First-principles data

[HSEsol] AlAgSiS₄ (C2, No. 5): calculated band gap = 3.07 eV
[rMS-RPBEl] GaZnAg₂Pd₄ (P4/mmm, No. 123): calculated band gap = 0.00 eV
[HSE06 hybrid DFT] α-Cs2CdI4 (P21/m): calculated band gap = 3.85 eV
[B3LYP] Be₂Hg₂MgS₅ (I4̄m2, No. 119): calculated band gap = 2.71 eV
[PBEsol+SOC] NpAlGa (P6/mmm), +2.4% biaxial strain in the (0001) plane: calculated band gap = 0.00 eV
[HSE06 hybrid DFT] AlLaMgO₄ (Aem2, No. 39): calculated band gap = 4.15 eV
[DFT (PBEsol)] ordered IrGa₀.₂Al₀.₈ (P4/mmm, No. 123): calculated band gap = 0.00 eV
[HSE06 hybrid DFT] PtLa (P6₃/mmc, No. 194): calculated band gap = 0.00 eV; vs observed: PtLa (Cmcm): band gap = 0 eV (a metal, no gap)
[M06-2X] SnHgCu₂Te₄ (Aem2, No. 39): calculated band gap = 2.86 eV
[HSE06 hybrid DFT] cubic germanium telluride, at 2 GPa: calculated band gap = 0.36 eV; vs observed: GeTe (amorphous) at ambient pressure: optical gap = 0.7 eV (298 K, Tauc extrapolation, optical absorption)
[evGW@r2SCAN] RbCs₂AsF₆ (Fm3̄m, No. 225): calculated band gap = 7.33 eV
[HSE06 hybrid DFT] MoZrHf₂Se₈ (C2/m, No. 12): calculated band gap = 0.00 eV
[DFT (PBEsol)] WV₂HfO₁₀ (P4, No. 75), at 10 GPa: calculated band gap = 0.99 eV
[DFT (PBEsol)] YGe₂ (I4₁/amd, No. 141), +2% biaxial strain in the (001) plane: calculated band gap = 0.00 eV; vs observed: unstrained YGe2 (Cc (tetragonal), I41/amd): band gap = 0 eV (a metal, no gap)
[HSE06 hybrid DFT] SnPb₃Te₄ (C2/m, No. 12), +1% biaxial strain in the (001) plane, other dimensions held: calculated band gap = 0.95 eV
[DD-r2SCANH] wurtzite gallium phosphide (P6₃mc, No. 186), +2.25% shear strain between [1-100] and [11-20]: calculated band gap = 2.03 eV; vs observed: GaP (P63mc): band gap = 2.19 eV (nanostructure, film, 10 K, photoluminescence excitation)